r²SCAN run on AlZr2SiSe2 (space group P-4m2) finished: average volume per atom = 19.1 Å^3/atom
r2SCAN+rVV10 run on Ta4Mo2Re2O23 (space group R32) finished: average volume per atom = 13.8 Å^3/atom
r²SCAN run on Cs2Na10Pt13Cu10 (space group C2/m) finished: average volume per atom = 19.2 Å^3/atom
r²SCAN run on CsPd2Rh2O8 (space group P2_1/m) finished: average volume per atom = 17.6 Å^3/atom
r²SCAN run on ScSbO2 (space group R-3m) finished: average volume per atom = 15.1 Å^3/atom
r²SCAN run on Ca7Ag24BeF48 (space group Cm) finished: average volume per atom = 15.5 Å^3/atom
r²SCAN run on AuBe7Si (space group P-3m1) finished: average volume per atom = 9.7 Å^3/atom
r2SCAN+rVV10 run on InVTe2O8 (space group P21/c) finished: average volume per atom = 13.9 Å^3/atom [experiment: volume = 14.09 Å³/atom (200 K, diffraction)]
r2SCAN+rVV10 run on K3TaSe4 (space group Ama2) finished: average volume per atom = 34.2 Å^3/atom
r2SCAN+U run on AlVO4 (space group P-1) finished: average volume per atom = 11.8 Å^3/atom
r²SCAN run on In2Ti2Nb2N3 (space group R-3m) finished: average volume per atom = 13.7 Å^3/atom
r²SCAN run on Nb3VO10 (space group Imm2) finished: average volume per atom = 15.4 Å^3/atom